Computed values

GW (G₀W₀@PBE) gives HfSiC2 (P63mc) (+1.6% biaxial strain in the (0001) plane) a computed smallest direct gap of 1.530 eV.
HSE06@PBE gives GeSiO4 (Cmmm) (+2.4% biaxial strain in the (001) plane) a computed smallest direct gap of 4.736 eV.
GW (G₀W₀@PBE) gives Ga2PAs (P-4m2) a computed smallest direct gap of 1.812 eV. As measured, GaP0.5As0.5 (alloy, F-43m) has a smallest direct gap of 2.04 eV (polycrystal, 1e+17 carriers per cm³, 300 K, electroreflectance).
HSE06@PBE predicts that Mg4S2SeTe (P3m1) (-3% biaxial strain in the (0001) plane) has a computed smallest direct gap of 1.817 eV.
B3LYP gives β-silicon nitride (started as P63/m) a computed smallest direct gap of 6.508 eV. In the lab, Si3N4 (Fd-3m) shows a band gap of 5.05 eV.
HSE gives K2S (P63/mmc) a computed smallest direct gap of 3.286 eV.
HSE06@PBE predicts that AlB5As6 (Pm) has a computed smallest direct gap of 1.395 eV.
GGA-PBE predicts that CdZn5S6 (P3m1) (+3% biaxial strain in the (0001) plane, other dimensions held) has a computed smallest direct gap of 1.433 eV.
GGA-PBEsol gives antifluorite dipotassium oxide a computed smallest direct gap of 2.381 eV.
GGA-PBEsol predicts that LAO (Imma) (+2% uniaxial strain along [001], other dimensions held) has a computed smallest direct gap of 3.683 eV. Experiment gives unstrained LaAlO3 (perovskite, R-3c) a band gap of 5.6 eV.
HSE06@PBE gives In3AlN4 (Cm) a computed smallest direct gap of 1.347 eV.
PBE0 gives Li2ZrTeO6 (R3) (-1.6% biaxial strain in the (0001) plane) a computed smallest direct gap of 5.753 eV.
GFN1-xTB (tight binding) gives hexagonal boron nitride (+3% uniaxial strain along [1-100]) a computed smallest direct gap of 3.252 eV. In the lab, BN (hexagonal (h-BN), P63/mmc) shows a smallest direct gap of 6.45 eV (film, doped, 300 K, photocurrent excitation spectroscopy).
r²SCAN+D3(BJ) gives InGaPAs (R3m) (-1% biaxial strain in the (0001) plane) a computed smallest direct gap of 0.421 eV.
PBE+rVV10L predicts that Mg3ZnO4 (R-3m) (-1.5% biaxial strain in the (10-10) plane) has a computed smallest direct gap of 3.433 eV.
HSE predicts that GeSi5 (C2/m) (+2% uniaxial strain along [010]) has a computed smallest direct gap of 1.230 eV.
rev-vdW-DF2 predicts that HfSn3O8 (Pmmm) (+0.75% shear strain between [100] and [001]) has a computed smallest direct gap of 1.347 eV.
optB88-vdW predicts that BiSbSeTe2 (Cm) (+1% biaxial strain in the (001) plane) has a computed smallest direct gap of 0.257 eV.
GGA-PBEsol gives Al3GaSb4 (P-43m) a computed smallest direct gap of 0.665 eV.
PW91 predicts that titania (P42/mnm) (on the lattice of SnO2) has a computed smallest direct gap of 1.525 eV. Measurements on unstrained TiO2 (rutile, P42/mnm) find a smallest direct gap of 3.2 eV.
HSE06@PBE gives Zn2SeTe (P3m1) (+1.5% biaxial strain in the (11-20) plane) a computed smallest direct gap of 1.051 eV. In experiments on unstrained ZnSe0.5Te0.5 (alloy, F-43m), the band gap is 2.3 eV.
HSE03 gives SrPbTiSnO6 (Pmm2) a computed smallest direct gap of 3.948 eV.
GGA-PBE gives MgCd4ZnTe6 (Cm) (-0.5% biaxial strain in the (001) plane) a computed smallest direct gap of 0.844 eV.
HSE06@PBE predicts that SiGe3O8 (Immm) (-1% biaxial strain in the (001) plane) has a computed smallest direct gap of 4.027 eV.